{"formula": "Ca3H2I4", "sg": "I4/mmm", "case": "(100) surface, 4.5 Å film", "xc": "DFT-PBEsol", "EA [eV]": 3.70}
{"formula": "CuAu-type CuInSe2", "case": "Cu_i^0 center, 32-atom cell, from the pure elements", "xc": "DFT-PBE", "ΔEf [eV]": 1.62}
{"formula": "FeOCl-type TiNBr", "case": "freestanding sheet, 2 layers", "xc": "DFT-PBEsol", "EA [eV]": 5.82}
{"formula": "SiGe", "sg": "Cmc21", "xc": "DFT-r2SCAN", "volume per atom [A^3/atom]": 21.3}
{"formula": "layered LiCoO2", "sg": "R-3m, No. 166", "case": "P_O center, 1 in 14", "xc": "HSEsol", "calculated energy separation between the highest filled and lowest empty states [eV]": 1.546, "net μ_spin per cell [Bohr magnetons]": 1, "largest atomic spin magnetic moment [Bohr magnetons]": 0.217}
{"formula": "delta-GaSe", "sg": "P63mc", "case": "sheet, 1 layer", "xc": "PBE+D4", "average electron effective mass [m_0]": 0.16}
{"formula": "CuInO2", "sg": "P3m1, No. 156", "xc": "DFT-PBE", "formation energy per atom [eV atom⁻¹]": -0.87}
{"formula": "RhCo", "sg": "R-3m, No. 166", "xc": "DFT-PBE", "total magnetic moment per atom [Bohr magnetons per atom]": 1.12}
{"formula": "Ga3AlP4", "sg": "P3m1", "case": "Si substituting for Ga (site 2 of 3), 8.33% Si", "xc": "DFT-HSE06", "remark": "doubtful", "net μ_spin per cell [Bohr magnetons]": 0.500, "largest atomic spin magnetic moment [Bohr magnetons]": 0.028}
{"formula": "γ-Ni", "case": "(001) facet, 10.4 Å film", "xc": "DFT-PBEsol", "work function [eV]": 5.05, "measured": "work function = 5.22 eV ((001) face)"}
{"formula": "HfTiO4", "sg": "I-4m2", "case": "(100) surface, 7.8 Å film", "xc": "PET-OMAD-S (machine-learned potential)", "surface formation energy [J/m2]": 0.79}
{"formula": "Cu2BrCl", "sg": "P-4m2, No. 115", "xc": "PET-OMAD-S+D3(BJ) (machine-learned potential)", "Debye temperature from elastic constants [K]": 170.4}
{"formula": "M'-type YTaO4", "case": "N_O center (4-fold site), 12.5% N", "xc": "B3LYP", "calculated maximum bandgap in the neighbourhood of the Fermi energy [eV]": 2.276, "calculated energy separation between the highest filled and lowest empty states [eV]": 1.973, "net μ_spin per cell [Bohr magnetons]": 1, "largest atomic spin magnetic moment [Bohr magnetons]": 0.493, "measured": "undoped YTaO4 (P2/c): band gap = 5.1 eV (powder, absorption edge and luminescence excitation)"}
{"formula": "Li2AsPSe4", "sg": "P1, No. 1", "xc": "DFT-PBE", "average electron effective mass [m_0]": 0.34}
{"formula": "tetragonal BaZn2As2", "case": "(101) facet, 3.9 Å film", "xc": "DFT-PBE", "E_vac − E_VBM [eV]": 3.76}
{"formula": "YGe2SbTe5", "sg": "P3m1", "case": "Pb substituting for Sb, 25% Pb", "xc": "rVV10", "lattice parameter along the a axis [Å]": 4.333, "c lattice constant [Å]": 17.74, "mean dopant–neighbour distance over the 6 closest atoms [Å]": 3.260, "per-atom volume change ΔV/V0 [%]": 1.045}
{"formula": "InGaZnO4", "sg": "R3m, No. 160", "case": "(11-20) facet, 6.6 Å film", "xc": "vdW-DF-cx", "calculated minimum direct band gap [eV]": 1.646, "measured": "bulk InGaZnO4 (R-3m): band gap = 3.5 eV (single crystal)"}
{"formula": "W6Mo", "sg": "C2/m, No. 12", "case": "(110) facet, 13.0 Å film", "xc": "DFT-r2SCAN", "work function [eV]": 4.57}
{"formula": "Zr4WC5", "sg": "R-3m", "case": "neutral C vacancy (site 3 of 3), 30-atom cell, from the pure elements", "xc": "DFT-r2SCAN", "remark": "doubtful: it includes the strain energy of another functional's geometry", "ΔEf [eV]": -0.24}
{"formula": "HfPdSi", "sg": "Pnma", "case": "(010) surface, 3.9 Å film", "xc": "HSE03", "calculated energy gap [eV]": 0.00}
{"formula": "Sr2Ca2SiGe", "sg": "Pmn21", "case": "(100) surface, 7.4 Å film", "xc": "PET-OMAD-S+D3(BJ) (machine-learned potential)", "surface formation energy [J/m2]": 1.02}
{"formula": "ZrCuSiAs", "sg": "P4/nmm, No. 129", "case": "(100) facet, 3.6 Å film", "xc": "optB88-vdW", "work function [eV]": 4.77}
{"formula": "PdS2", "case": "S_Pd^0 center in a sheet, 24-atom cell", "xc": "HSEsol", "calculated maximum bandgap in the neighbourhood of the Fermi energy [eV]": 1.789, "calculated energy separation between the highest filled and lowest empty states [eV]": 1.789}
{"formula": "HfZrTi2Ge2Si6", "sg": "C2, No. 5", "xc": "DFT-r2SCAN", "mean nearest-neighbour (NN) distance of hafnium for a coordination number of 10 [Å]": 2.770, "mean nearest-neighbour (NN) distance of zirconium for a coordination number of 10 [Å]": 2.786}